Simulation summary

With SevenNet-0 (machine-learned potential), we obtain for PtZnSb2 (platinum zinc antimonide) (space group No. 164) a heat of formation of -0.33 eV/atom.
Calculations on WMo3S6Se2 (space group Cm) with DFT (PBE) (remark: doubtful) yield an electron effective mass of 0.59 m0.
Calculations on Sr2PbRuO6 (strontium lead ruthenium oxide) (space group No. 123) with DFT (PBE) yield a near-Fermi-level density of states (DOS, window half-width ≈ 0.2 eV) of 0.302 states/eV per atom, a degree of spin polarisation around EF of -74.21 % and a largest on-site spin moment of 1.663 μB.
Calculations on L12 FePd3 (space group Pm-3m) with r2SCAN meta-GGA yield a volume per atom of 14.4 A^3/atom.
Measurements on unstrained NaBr (NaCl structure, Fm-3m) find a band gap of 7.5 eV (approximate value). With HSE06@PBE, we obtain for NaBr (sodium bromide) (space group No. 225) (on the lattice of NaCl) a theoretical bandgap energy of 6.01 eV.
With PET-OMat-S (machine-learned potential), we obtain for the Nb-Ru compound Nb2Ru3 (space group No. 166) a heat of formation of 0.13 eV/atom.
Experiment gives V (Im-3m) a volume of 13.83 Å³/atom (298 K, diffraction). Calculations on V (space group Im-3m) with DFT (PBEsol) yield a volume per atom of 12.9 A^3/atom.
Calculations on SnTe2 (tin telluride) (space group No. 227) (+3% biaxial strain in the (001) plane, other dimensions held) with AM05 (remark: doubtful: it includes the strain energy of another functional's geometry) yield a total energy per atom referenced to zero strain of -5.765 meV per atom.